Calculated properties

| compound | symmetry | system | method | result | lab value |
|---|---|---|---|---|---|
| trigonal yttrium scandium indium nitride (YScInN$_{3}$) | P3m1 | neutral $\mathrm{V_{Sc}}$, 24-atom cell | HSE06 | calculated widest gap near the Fermi level 1.280 eV; calculated gap between filled and empty levels 0.000 eV; net spin moment of the cell 2.999 μB; largest spin moment on one atom 0.380 μB | - |
| cubic magnesium fluoride | Pa$\bar{3}$ | $\mathrm{Cu_{Mg}}$, 25% Cu | PBE | calculated widest gap near the Fermi level 3.830 eV; calculated gap between filled and empty levels 0.513 eV | undoped MgF2 (P42/mnm): band gap 12.2 eV |
| rhombohedral potassium indium sulfide (KInS$_{2}$) | R$\bar{3}$m | neutral $\mathrm{O_{i}}$, 28-atom cell | r2SCAN | calculated widest gap near the Fermi level 2.264 eV; calculated gap between filled and empty levels 2.264 eV | - |
| tetragonal aluminum gallium arsenide (AlGaAs$_{2}$) | I$\bar{4}$m2 | $\mathrm{Hg_{Al}}$, 1 in 8 | PBE | calculated widest gap near the Fermi level 0.268 eV; calculated gap between filled and empty levels 0.000 eV | - |
| trigonal cadmium mercury zinc sulfide (CdHgZnS$_{3}$) | P3m1 | under +2% of biaxial strain in the (0001) plane (on the ordered crystal's own axes) | HSE06@PBE | calculated widest gap near the Fermi level 1.364 eV; calculated gap between filled and empty levels 1.364 eV | - |
| β-Si3N4 | P63/m | - | revTPSS | calculated widest gap near the Fermi level 4.341 eV; calculated gap between filled and empty levels 4.341 eV | Si3N4 (amorphous): band gap 5.0 eV (approximate value) |
| W3S5Te | - | neutral W vacancy (next to 6 S) in a sheet, 27-atom cell | PBE | calculated widest gap near the Fermi level 0.520 eV; calculated gap between filled and empty levels 0.000 eV | - |
| CsSb2S4 | P-1 | neutral S vacancy (site 4 of 4), 28-atom cell | vdW-DF-cx | calculated widest gap near the Fermi level 1.335 eV; calculated gap between filled and empty levels 1.335 eV | undoped CsSb2S4 (P-1): optical gap 2.05 eV (at an unstated temperature) |
| monoclinic lithium silver chloride (Li$_{5}$AgCl$_{6}$) | C2/m | - | HSE03 | calculated widest gap near the Fermi level 5.111 eV; calculated gap between filled and empty levels 5.111 eV | - |
| Zn3AlGaO6 | R3m | neutral O vacancy (site 6 of 6), 33-atom cell | PBE | calculated widest gap near the Fermi level 1.530 eV; calculated gap between filled and empty levels 1.530 eV | - |
| rhombohedral aluminum gallium oxide (Al$_{3}$GaO$_{6}$) | R3 | neutral $\mathrm{V_{O}}$ (site 1 of 2), 40-atom cell | PBE0@PBE | calculated widest gap near the Fermi level 4.795 eV; calculated gap between filled and empty levels 4.795 eV | Al3GaO6 (alloy, R-3c): band gap 7.88 eV (film, XPS energy-loss onset) |
| monoclinic VSeO$_{4}$ | P2$_{1}$/c | - | HSEsol | calculated widest gap near the Fermi level 3.153 eV; calculated gap between filled and empty levels 3.153 eV; largest spin moment on one atom 0.712 μB | - |
| BiSbTe$_{3}$ | - | 2D form | r2SCAN | calculated widest gap near the Fermi level 1.081 eV; calculated gap between filled and empty levels 1.081 eV | - |
| hexagonal copper indium sulfide | P6$_{3}$/mmc | neutral $\mathrm{V_{S}}$, 32-atom cell | PBEsol | calculated widest gap near the Fermi level 0.550 eV; calculated gap between filled and empty levels 0.550 eV | undoped CuInS2 (chalcopyrite): band gap 1.5 eV (direct, rounded value) |
| hexagonal Na$_{2}$LiSbO$_{4}$ | P$\bar{6}$m2 | under -1% of biaxial strain in the (0001) plane (on the ordered crystal's own axes) | PBE | calculated widest gap near the Fermi level 0.281 eV; calculated gap between filled and empty levels 0.000 eV | - |
| tetragonal sodium lead oxide (Na$_{6}$PbO$_{5}$) | I4mm | - | PBE | calculated widest gap near the Fermi level 1.518 eV; calculated gap between filled and empty levels 1.076 eV | - |
| MgZnO2 | R3m | - | LDA | calculated widest gap near the Fermi level 1.438 eV; calculated gap between filled and empty levels 1.438 eV | Mg0.5Zn0.5O (alloy): band gap 4.5 eV (film) |
| vacancy-ordered double perovskite cesium hexabromostannate | - | - | PBE | calculated widest gap near the Fermi level 2.439 eV; calculated gap between filled and empty levels 1.242 eV | - |
| trigonal CsRbPb$_{2}$Sn$_{2}$O$_{7}$ | P3 | neutral $\mathrm{V_{Sn}}$ (site 1 of 2), 26-atom cell | PBEsol | calculated widest gap near the Fermi level 1.456 eV; calculated gap between filled and empty levels 0.000 eV | - |
| monoclinic strontium dialuminate | C2/c | - | revPBE | calculated widest gap near the Fermi level 4.151 eV; calculated gap between filled and empty levels 4.151 eV | SrAl4O7 (C2/c): optical gap 5.11 eV (powder, doped with 15% Dy3+, combustion synthesis, UV absorption) |
| cubic lithium barium fluoride | Pm$\bar{3}$m | - | HSE06+D3(BJ)-ATM | calculated widest gap near the Fermi level 8.750 eV; calculated gap between filled and empty levels 8.750 eV | band gap 9.8 eV |
| alpha-CdSO4 | Pmn21 | P substituting for O (site 3 of 3), 1 in 16 | HSE06 | calculated widest gap near the Fermi level 2.600 eV; calculated gap between filled and empty levels 2.600 eV; net spin moment of the cell 1 μB; largest spin moment on one atom 0.343 μB | - |
| InGaAl2P4 | P-42m, #111 | - | PBEsol | calculated widest gap near the Fermi level 1.394 eV; calculated gap between filled and empty levels 1.394 eV | - |
| monoclinic scandium indium aluminum nitride (Sc$_{5}$InAlN$_{7}$) | Cm | neutral $\mathrm{O_{i}}$, 28-atom cell | PBEsol | calculated widest gap near the Fermi level 0.916 eV; calculated gap between filled and empty levels 0.916 eV | - |